Calculated properties

Cd$_{3}$Hg$_{2}$S$_{8}$Zn$_{3}$ (space group P3m1, trigonal), under 4.5 GPa by DFT-HSE06 -> lattice constant a 3.942 angstrom, c lattice constant 26.23 angstrom, crystal density 5.604 g cm⁻³, average distance from each atom to its closest neighbor 2.397 angstrom, shortest Zn–neighbor distance in the first coordination shell 2.298 angstrom, longest center-to-vertex distance in the Zn coordination polyhedron 2.377 angstrom
palladium diselenide (PdSe$_{2}$) (space group P$\bar{3}$m1, trigonal), at the lattice parameters of PdTe$_{2}$ by rVV10 (remark: without LO-TO splitting) -> maximum zone-center phonon frequency (no LO-TO splitting) 183 cm^-1; vs lab value: unstrained PdSe2 (orthorhombic puckered pentagonal layered, Pbca): highest zone-centre phonon = 271.5 cm⁻¹ (300 K, Raman)
Br$_{2}$Cs$_{2}$I$_{2}$Pt (space group Pmm2, orthorhombic) by SevenNet-0 (machine-learned potential) -> modulus of rigidity (Hill average) 3.92 GPa, VRH Young's modulus 10.17 GPa, Poisson's ratio (Hill) 0.297, aggregate compressional wave velocity V$_{P}$ 1.781 km/s, speed of sound (shear waves, polycrystal) 0.958 km/s, θ$_{D}$ from the mean sound velocity 87.29 K
AgCdIn$_{2}$Pt$_{2}$ (space group P$\bar{4}$m2, tetragonal) by DFT-PBEsol (remark: without LO-TO splitting) -> maximum zone-center phonon frequency (no LO-TO splitting) 168 cm^-1
GeIn$_{4}$P$_{2}$S (space group I$\bar{4}$2m, tetragonal) by DFT-PBEsol -> frequency of the lowest Γ-point optical mode (negative values denote imaginary frequencies) 55.66 cm^-1
Be3CdSe2Te2 (space group R3m) by DFT-r2SCAN -> crystal density 5.057 g cm⁻³, average distance from each atom to its closest neighbor 2.340 angstrom, lattice constant a 3.988 angstrom, c lattice constant 39.53 angstrom, average distance from the Be site to its 4 nearest neighbors 2.396 angstrom
CuMgTiZn (space group F$\bar{4}$3m, cubic), +2% (110) biaxial strain by DFT-r2SCAN (remark: without LO-TO splitting) -> maximum zone-center phonon frequency (no LO-TO splitting) 293 cm^-1
GeS$_{2}$Se$_{6}$Sn$_{3}$ (space group P3m1, trigonal), +0.8% (0001) biaxial strain by r2SCAN+D3(BJ) -> mean atomic volume 25 Å³ per atom
Al2NP (space group Pmc21) by DFT-PBEsol -> aggregate compressional wave velocity V$_{P}$ 8.737 km/s, speed of sound (shear waves, polycrystal) 4.783 km/s, θ$_{D}$ from the mean sound velocity 647.8 K
BPSi$_{2}$ (space group I$\bar{4}$2d, tetragonal), at the lattice parameters of BSi$_{2}$As by M11-L -> calculated smallest direct gap 1.129 eV
Ti2PtAl3 (space group R-3m) by DFT-r2SCAN -> mean atomic volume 16 Å³ per atom
PdRuY$_{2}$Zn (space group Imm2, orthorhombic), at the lattice parameters of Y$_{2}$RuNiZn by DFT-r2SCAN -> frequency of the lowest Γ-point optical mode (negative values denote imaginary frequencies) 109.4 cm^-1
BrClH$_{2}$O$_{2}$PbSr (space group Cm, monoclinic), ε_[100] = +2%, uniaxial by DFT-HSE06 -> calculated band gap 4.4 eV
LiMg2GaS4 (space group I-42m) by AM05 -> E$_{form}$ -1.1 eV/atom
Ti2CuIn (space group P4/mmm) by HISS (remark: doubtful) -> magnetization M 0.5 μB per atom
β-V2N (space group P-31m) by N12 -> mean atomic volume 10 Å³ per atom